DFT results

crystal & symmetry & case & method & remark & result & experiment \\
\hline
La2S2BrI & Pmm2 & - & HSE06+D3 & doubtful: two programs disagree under rVV10 & c lattice constant 8.997 Å & - \\
zirconium tantalum aluminum carbide (ZrTaAlC) & Cm, monoclinic & - & PET-MAD-S 1.6 (machine-learned potential) & - & volume 16 Å³/atom & - \\
Nb-Cu compound Nb3Cu2 & I4/mmm, tetragonal & - & SevenNet-0 (machine-learned potential) & doubtful: it relaxed to a cell whose proportions differ from the given one's by over 8% & polycrystalline shear modulus in the Voigt-Reuss-Hill approximation 12.78 GPa; Hill Young's modulus EH 37.52 GPa; second-order elastic constant C11 209.3 GPa; second-order elastic constant C12 206.7 GPa; second-order elastic constant C13 189.6 GPa; second-order elastic constant C33 189.6 GPa & - \\
fcc iridium & Fm-3m, cubic & under uniaxial strain of -2.25% in the [111] direction, other dimensions fixed & DFT-LDA & - & ab-plane ρ × λ 3.564 10⁻¹⁶ Ω m²; ρλ along the c-axis 3.766 10⁻¹⁶ Ω m²; E(ε) − E(0) 18.35 meV/atom; uniaxial normal stress (compression negative) -19.13 GPa & - \\
TiMo3Se2Te6 & P3m1 & - & r2SCAN+rVV10 & - & electronic density of states near the Fermi level (within about 0.4 eV) 0.238 states/eV per atom & - \\
rubidium hydrosulfide (RbHS) & Cmcm, orthorhombic & - & r2SCAN meta-GGA & - & maximum distance from Rb to its first-shell neighbors 3.909 Å & - \\
Mg-Mo-Rh compound MgMoRh2 & P4/mmm, tetragonal & - & PET-OMAD-S (machine-learned potential) & - & polycrystalline shear modulus in the Voigt-Reuss-Hill approximation 94.33 GPa; Hill Young's modulus EH 238.7 GPa; second-order elastic constant C11 328.6 GPa; second-order elastic constant C12 78.23 GPa; second-order elastic constant C13 125.5 GPa; second-order elastic constant C33 219.6 GPa & - \\
Y2GeC & R-3m & - & GGA-PBEsol & - & lowest ω_opt(Γ) (< 0 if imaginary) 104.8 cm-1 & - \\
Ag-Cu-Al compound Ag2CuAl & Imm2, orthorhombic & keeping the Ag2CuIn lattice & DFT-LDA & - & electronic density of states near the Fermi level (within about 0.2 eV) 0.317 states/eV per atom; avg. Fermi velocity vF 11.09 10⁵ m/s & - \\
zinc-blende ZnSe & F-43m & +1.5% uniaxial strain along [111] & r2SCAN meta-GGA & - & volume 23 Å³/atom & unstrained ZnSe (F-43m): volume 22.55 Å³/atom (diffraction) \\
K2NiF4-type barium orthostannate & - & - & CHGNet 0.3.0 (machine-learned potential) & - & lowest ω_opt(Γ) (< 0 if imaginary) 80.61 cm-1 & - \\
ordered ZrIn0.5Al0.5 & P4/mmm, tetragonal & - & r2SCAN meta-GGA & - & formation energy from the elements -0.5 eV/atom & - \\
CsLaTe2O8 & P-3m1, trigonal & - & BEEF-vdW & - & effective mass of electrons 0.79 mₑ & - \\
yttrium platinum phosphide (YPtP) & P-6m2, hexagonal & - & r2SCAN meta-GGA & - & volume 19 Å³/atom & - \\
Rb2Li2CaZnSe4 & C222 & - & r2SCAN meta-GGA & - & total (electronic + ionic) dielectric constant 10 & - \\
tantalum tungsten boride (TaW2B6) & R-3m, rhombohedral & - & PET-OMAD-S (machine-learned potential) & - & lowest ω_opt(Γ) (< 0 if imaginary) 121.7 cm-1 & - \\
gadolinium silver oxide (GdAgO2) & R-3m, rhombohedral & - & HSE06 hybrid DFT & - & maximum zone-centre phonon frequency ω_max of the modelled cell 598.1 cm-1; maximum site-projected spin moment 6.935 μ_B & - \\
ordered ZnS0.4Se0.2Te0.4 & Cm, monoclinic & +2% equibiaxial strain in (001), other strain components zero & SevenNet-0 (machine-learned potential) & - & E(ε) − E(0) 7.011 meV/atom; average in-plane stress (tensile positive) 2.188 GPa & - \\
Mg3PBrI2 & Pm & - & GGA-PBEsol & - & bulk modulus 18 GPa & - \\
MgO & Fm-3m & - & GGA-PBEsol & - & total (electronic + ionic) dielectric constant 10 & static permittivity 10 (cubic) \\
La2Cu2GeGa & P-6m2, hexagonal & - & GGA-PBEsol & - & electron-phonon resistivity at 300 K 101 μΩ·cm & - \\
Sc3SbSe2 & Immm, orthorhombic & under 0.5 GPa pressure & DFT-LDA & without LO-TO splitting & ω_max(Γ) 292 cm-1 & - \\
InGa3AsBi3 & Amm2, orthorhombic & +0.5% (001) biaxial strain & GGA-PBEsol & - & lowest ω_opt(Γ) (< 0 if imaginary) 26.14 cm-1 & - \\
CaLiScIn & F-43m & - & GGA-PBEsol & - & lowest ω_opt(Γ) (< 0 if imaginary) 129.2 cm-1 & - \\